Simulation summary

NbVGa6 in C2/m, +6.75% shear strain between [100] and [010] by PBE -> density of states within about 0.2 eV of the Fermi energy 0.201 states/eV per atom
tetragonal Sr₂NbTiO₆ in P4/mmm, No. 123 by BLYP -> density of states within about 0.2 eV of the Fermi energy 0.210 states/eV per atom
TiNb4Ru5 in P4/mmm by AM05 -> density of states within about 0.2 eV of the Fermi energy 1.039 states/eV per atom
tetragonal TlGaSb₂ in P4/mmm, No. 123 by PBEsol -> density of states within about 0.2 eV of the Fermi energy 0.488 states/eV per atom
CaBe2Ge2-type SrPt₂As₂, ε_biax = -1.6% in the (100) plane by PBEsol -> density of states within about 0.2 eV of the Fermi energy 0.545 states/eV per atom, avg. in-plane stress (+ = tension) -2.312 GPa
trigonal RhRu₂Ag in P3m1, No. 156 by PBEsol -> density of states within about 0.2 eV of the Fermi energy 1.080 states/eV per atom, average vF 3.615 10⁵ m/s
WNbO4 in Cmmm, +1.5% biaxial strain in the (001) plane by r²SCAN -> density of states within about 0.2 eV of the Fermi energy 0.463 states/eV per atom
rhombohedral ZrNbBSi in R3m, No. 160, lattice parameters set to ZrNbCSi values by PW91 -> density of states within about 0.2 eV of the Fermi energy 0.375 states/eV per atom, average vF 4.172 10⁵ m/s
La2PbGeO6 in P4/mmm by r²SCAN -> density of states within about 0.2 eV of the Fermi energy 0.500 states/eV per atom
hexagonal CdSnSe₂ in P-6m2, No. 187 by rVV10 -> density of states within about 0.2 eV of the Fermi energy 0.354 states/eV per atom
NiHgF3 in Pm-3m by LDA -> density of states within about 0.2 eV of the Fermi energy 0.726 states/eV per atom, spin polarisation near the Fermi level -15.53 %, largest local magnetic moment (spin contribution) 1.584 μB
cubic FeRhPdSn in F-43m, No. 216, at 15 GPa by PBE -> density of states within about 0.2 eV of the Fermi energy 0.912 states/eV per atom, average vF 2.762 10⁵ m/s, spin polarisation near the Fermi level -46.71 %, largest local magnetic moment (spin contribution) 2.944 μB
cubic IrAl in Pm-3m, No. 221, lattice parameters set to NiAl values by PW91 (remark: doubtful) -> density of states within about 0.2 eV of the Fermi energy 0.168 states/eV per atom, average vF 5.925 10⁵ m/s
Fe4CoNi in Pm, +4.5% shear strain between [100] and [010] by PBEsol -> density of states within about 0.2 eV of the Fermi energy 0.939 states/eV per atom, spin polarisation near the Fermi level -33.63 %, largest local magnetic moment (spin contribution) 2.518 μB, energy difference ΔE with respect to the unstrained lattice 5.344 meV per atom, shear component of the stress tensor 3.446 GPa
Hf2Cr3CN4 in R-3m by PBEsol -> density of states within about 0.2 eV of the Fermi energy 0.529 states/eV per atom, spin polarisation near the Fermi level 40.20 %, largest local magnetic moment (spin contribution) 2.325 μB
orthorhombic Nb₂CrSi₆ in C222, No. 21 by PBE -> density of states within about 0.2 eV of the Fermi energy 0.421 states/eV per atom, Voigt–Reuss–Hill shear modulus 138.1 GPa, Hill-averaged Young's modulus 329.9 GPa, Poisson's ratio from the Hill-averaged bulk and shear moduli 0.194, speed of sound (longitudinal, polycrystalline) 8.215 km/s, isotropic aggregate VS 5.062 km/s
hexagonal Li₂NCl in P-6m2, No. 187 by PBE -> density of states within about 0.2 eV of the Fermi energy 0.155 states/eV per atom
θ-Ni₂Si by WC -> density of states within about 0.2 eV of the Fermi energy 0.574 states/eV per atom
RhAuPb4 in I422, +1.6% uniaxial strain along [110], other dimensions held by PBEsol -> density of states within about 0.2 eV of the Fermi energy 0.533 states/eV per atom, energy difference ΔE with respect to the unstrained lattice 1.902 meV per atom, uniaxial normal stress (compression negative) 1.649 GPa
TaNb2CO2 in Cm, +0.5% uniaxial strain along [010] by PBE -> density of states within about 0.2 eV of the Fermi energy 0.516 states/eV per atom, energy difference ΔE with respect to the unstrained lattice 0.240 meV per atom, uniaxial normal stress (compression negative) 1.610 GPa
LaGaAs in I-4m2 by PBEsol -> density of states within about 0.2 eV of the Fermi energy 0.298 states/eV per atom
LaVO3 in R-3c, on the lattice of LaNiO3 by r²SCAN -> density of states within about 0.2 eV of the Fermi energy 0.500 states/eV per atom, spin polarisation near the Fermi level 100 %, largest local magnetic moment (spin contribution) 1.770 μB [measured: unstrained LaVO3 (distorted perovskite, Pnma): ordered moment = 1.3 μB (for V, neutron scattering)]
TiReSe4, sheet by MS2 -> density of states within about 0.2 eV of the Fermi energy 0.336 states/eV per atom
ZrTaTi2Si4 in Pmmm by PBEsol -> density of states within about 0.2 eV of the Fermi energy 0.537 states/eV per atom
orthorhombic NbRuCuAl in Pmmm, No. 47, ε_biax = +2.4% in the (001) plane by PBEsol -> density of states within about 0.2 eV of the Fermi energy 0.551 states/eV per atom, average vF 4.765 10⁵ m/s, energy difference ΔE with respect to the unstrained lattice 19.10 meV per atom
rhombohedral V₂CO in R-3m, No. 166 by PBE -> density of states within about 0.2 eV of the Fermi energy 0.504 states/eV per atom, average vF 4.163 10⁵ m/s
ZrTiNbN3 in Imm2, -2.25% uniaxial strain along [100], other dimensions held by LDA -> density of states within about 0.2 eV of the Fermi energy 0.404 states/eV per atom
monoclinic NbPtSe₂Te₂ in P2/m, No. 10, at 0.5 GPa by PBE+D3(BJ) -> density of states within about 0.2 eV of the Fermi energy 0.729 states/eV per atom
hexagonal MgFeGe in P-62m, No. 189 by r²SCAN -> density of states within about 0.2 eV of the Fermi energy 0.563 states/eV per atom, spin polarisation near the Fermi level -37.03 %, largest local magnetic moment (spin contribution) 2.606 μB
HfZrSi2 in Pmc21 by PBEsol -> density of states within about 0.2 eV of the Fermi energy 0.251 states/eV per atom
cubic Mg₃Pd₃As₄ in P-43m, No. 215, +0.8% axial strain in the [111] direction by PBEsol -> density of states within about 0.2 eV of the Fermi energy 0.536 states/eV per atom, energy difference ΔE with respect to the unstrained lattice 0.240 meV per atom, uniaxial normal stress (compression negative) 0.465 GPa
D022 NbAl3 in I4/mmm by LDA -> density of states within about 0.2 eV of the Fermi energy 0.129 states/eV per atom